DFT results

We ran PET-OMat-S (machine-learned potential) on tetragonal Al4Cu5Ta (P4/mmm) (constrained to the TaRu5Al4 lattice) and found that its lowest zone-centre optic mode frequency (negative when imaginary) is 61.87 cm-1.
We ran DFT-PBEsol on Zr3MoPt2Si3 (Amm2) and found that its average volume per atom is 16.2 Å^3/atom.
We ran DFT-PBEsol on Pt2AgAu5 (I4/mmm) (-3% uniaxial strain along [110]) and found that its average DOS within approximately ±0.2 eV of the Fermi level is 0.428 states/eV per atom, its E(ε) − E(0) is 1.843 meV/atom and its uniaxial stress (tension positive) is -1.288 GPa.
When ScCuAg (I4mm) is calculated with DFT-PBEsol, the ρ(300 K) is 10.7 μΩ-cm.
We ran DFT (LDA) on rhombohedral KNCO (R3m) and found that its average volume per atom is 17.8 Å^3/atom.
When MoSi2-type AlAu2 (uniaxial strain ε = +1.6% along [110]) is calculated with DFT-r2SCAN, the lowest zone-centre optic mode frequency (negative when imaginary) is 81.02 cm-1.
We ran DFT-HSE06 on Pb3SnO6 (R-3) (+2% uniaxial strain along [11-20]) and found that its calculated minimum direct band gap is 2.399 eV.
We ran MS2 on tetragonal PtK2H4 (I4/mmm) and found that its average volume per atom is 18.2 Å^3/atom.
When cubic Rh7Ti (Fm-3m) is calculated with GFN1-xTB (tight binding), the G_H is 104.1 GPa, the Young's modulus E in the Hill approximation is 262.2 GPa, the C11 is 288.9 GPa, the C12 is 127.7 GPa, the C44 is 123.6 GPa and the Poisson's ratio (Hill) is 0.259.
When cubic InN (F-43m) (pressure: 2.5 GPa) is calculated with GFN1-xTB (tight binding) (remark: without LO-TO splitting), the maximum zone-center phonon frequency (no LO-TO splitting) is 440 cm-1. Experiment gives InN (F-43m) a highest zone-centre phonon of 457 cm⁻¹ (film, Raman scattering).
When Ti3HfAl8 (P3m1) is calculated with AM05, the average DOS within approximately ±0.4 eV of the Fermi level is 0.473 states/eV per atom.
When trigonal Al2Co7 (P-3m1) is calculated with PET-OMat-S (machine-learned potential), the bulk modulus is 178 GPa.
When 1T-SiTe2 (+2.4% (0001) biaxial strain) is calculated with r²SCAN+rVV10, the strain perpendicular to the (0001) plane is -2.195 %.
When L12 Al3Ta is calculated with PET-OMAD-S (machine-learned potential), the average volume per atom is 15.6 Å^3/atom. In experiments on Al3Ta (I4/mmm), the volume is 15.75 Å³/atom (293 K, diffraction).
We ran DFT-r2SCAN on WTiC2 (R-3m) and found that its average DOS within approximately ±0.2 eV of the Fermi level is 0.295 states/eV per atom, its avg. Fermi velocity v_F is 6.242 10⁵ m/s, its Drude ħω_p (rms average over x, y and z) is 5.652 eV, its unscreened plasma energy in the basal plane is 6.006 eV, its Drude plasma energy ħω_p along the c axis is 4.870 eV and its directionally averaged resistivity–mean free path product is 10.26 10⁻¹⁶ Ω m².
We ran DFT-HSE06 on KMg4SbBi2 (P4/mmm) and found that its lattice parameter a is 4.742 Å, its cell parameter along the c axis is 11.22 Å, its density is 4.450 g/cm³, its average nearest-neighbor distance is 3.038 Å, its distance from potassium to the closest atom in its first coordination shell is 3.974 Å and its longest K bond length in the first coordination shell is 4.742 Å.
We ran AM05 on orthorhombic TaLaN2O (Pmc21) and found that its calculated band gap is 1.12 eV. Measurements on TaLaN2O (monoclinic perovskite, C2/m) find a band gap of 1.95 eV (powder, UV-vis diffuse reflectance).
We ran HSE12 on orthorhombic ordered Sc0.75In0.25N (Pmmm) (+2.4% (010) biaxial strain) and found that its calculated minimum direct band gap is 2.127 eV.
We ran HSEsol on orthorhombic ZnBeS2 (Pmc21) and found that its calculated minimum direct band gap is 4.441 eV and its hole effective mass m_h* harmonically averaged over directions is 0.567 m_0.
When CaPdP2O6 (R3) is calculated with DFT-HSE06, the calculated band gap is 2.42 eV.
When SrNi2Si2 (I4/mmm) (-2.4% biaxial strain in the (001) plane) is calculated with MACE-MPA-0 (machine-learned potential), the E(ε) − E(0) is 8.289 meV/atom and the mean in-plane stress σ_∥ (positive = tensile) is -3.255 GPa.
We ran TASK on 3C-SiC (F-43m) and found that its calculated band gap is 1.98 eV. In the lab, SiC (F-43m) shows a band gap of 2.3 eV (β (cubic, 3C)).
When tetragonal Ru4WTi3 (P4/mmm) is calculated with PET-OMat-S (machine-learned potential), the bulk modulus is 228 GPa.
When CaAl2O4 (P21/m) is calculated with M05, the calculated band gap is 7.98 eV.